## BaYNO in Pca21, (100) surface, 10.7 Å film
HISS results
computed energy gap: 2.2 eV

## (10-10)-oriented trigonal FrRb2Br3 surface in P-3m1, #164, film thickness 4.3 Å
SG4 results
computed energy gap: 3.3 eV

## monoclinic La5NO2Se2S2 in C2/m, #12
BEEF-vdW results
computed energy gap: 1.5 eV

## TiNbNi2Si4 in P4mm
hybrid DFT (HSE06) results
computed energy gap: 0.0 eV

## MgY4Zn2Al in R-3m
DFT (PBEsol) results
computed energy gap: 0.0 eV

## Cs2CaClI3 in Immm, (010) surface, 15.1 Å film
HSEsol results
computed energy gap: 4.6 eV

## (001)-oriented tetragonal MgYGe surface in I4/mmm, #139, film thickness 15.1 Å
DFT (r2SCAN) results
computed energy gap: 0.0 eV

## (001)-oriented orthorhombic SrAg2GeS4 surface in I222, #23, film thickness 7.6 Å
HISS+SOC results
computed energy gap: 3.1 eV
measured: bulk SrAg2GeS4 (tetragonal Ag2BaGeS4 type, I-42m): band gap = 1.73 eV (powder, diffuse reflectance)

## (110)-oriented tetragonal Ni4Cu surface in I4/m, #87, film thickness 11.7 Å
hybrid DFT (HSE06) results
computed energy gap: 0.0 eV

## CaRhSi in P4/nmm, (100) surface, 6.1 Å film
DFT (r2SCAN) results
computed energy gap: 0.0 eV

## (101)-oriented tetragonal V8Au surface in I4/mmm, #139, film thickness 8.7 Å
hybrid DFT (HSE06) results
computed energy gap: 0.0 eV

## (010)-oriented monoclinic Cs6AlSb3 surface in P2_1/m, #11, film thickness 12.9 Å
DFT (r2SCAN) results
computed energy gap: 0.7 eV

## Mo4Cr5 in I4/mmm, (110) surface, 12.6 Å film
DFT (r2SCAN) results
computed energy gap: 0.0 eV

## tetragonal Ta4MnSi in P4/mcc, #124
TASK results
computed energy gap: 0.0 eV

## SrS2 in C2/c
r²SCAN+rVV10 results
computed energy gap: 1.7 eV
measured: SrS2 (C2/c): band gap = 2.47 eV (nanostructure, diffuse reflectance)

## (11-20)-oriented rhombohedral BaPdGe2 surface in R-3m, #166, film thickness 6.4 Å
hybrid DFT (HSE06) results
computed energy gap: 0.0 eV

## monoclinic Ta2NbW2Mo4 in C2/m, #12
EV93 results
computed energy gap: 0.0 eV

## Na3SbCo2O6 in C2/m, (010) surface, 9.1 Å film
HISS results
computed energy gap: 4.1 eV

## cubic Li8SO3 in Pm-3m, #221
DFT (PBEsol) results
computed energy gap: 3.2 eV

## (100)-oriented orthorhombic Pd5Zn2Si surface in Pbam, #55, film thickness 5.4 Å
HSE12s results
computed energy gap: 0.0 eV

## (100)-oriented tetragonal Pb4SnS5 surface in I4/m, #87, film thickness 18.6 Å
DFT (r2SCAN) results
remark: doubtful: the cells may differ in a second way, such as a distortion that only some of them made, so their differences needn't come from the stated change
computed energy gap: 1.2 eV
measured: bulk Pb0.8Sn0.2S (alloy, Pnma): band gap = 1.22 eV (295 K, diffuse reflectance)

## rhombohedral V6Nb in R-3, #148
DFT (LDA) results
computed energy gap: 0.0 eV

## delafossite ScAgO2
hybrid DFT (HSE06) results
computed energy gap: 3.6 eV
measured: optical gap = 3.8 eV (powder, diffuse reflectance)

## orthorhombic GaAlS3 in Cmc2_1, #36, 2D form, 2 monolayers
HSEsol results
computed energy gap: 3.7 eV

## FeIrGa in P-62m, (10-10) surface, 16.4 Å film
DFT (PBEsol) results
computed energy gap: 0.0 eV

## Co3Cu in R-3m, (11-20) surface, 4.9 Å film
hybrid DFT (HSE06) results
computed energy gap: 0.0 eV

## Ru3CoAl4, (100) thin film, parent-cubic {110} orientation, thickness of about 8 Å, with replacement of the outermost aluminum by copper
DFT (r2SCAN) results
computed energy gap: 0.0 eV

## CuF3 in C2/m, sheet, 1 layer
HSE06+D3 results
computed energy gap: 3.7 eV

## orthorhombic Y4As2PSb in Cmmm, #65
hybrid DFT (HSE06) results
computed energy gap: 0.0 eV

## (010)-oriented monoclinic Ba2CaIn2Sb4 surface in C2/m, #12, film thickness 7.7 Å
HSEsol+SOC results
computed energy gap: 0.0 eV

## (110)-oriented tetragonal LaRhGe surface in I4_1md, #109, film thickness 7.6 Å
hybrid DFT (HSE06) results
computed energy gap: 0.0 eV

## trigonal RuCo2Ag in P3m1, #156
DFT (PBEsol) results
computed energy gap: 0.0 eV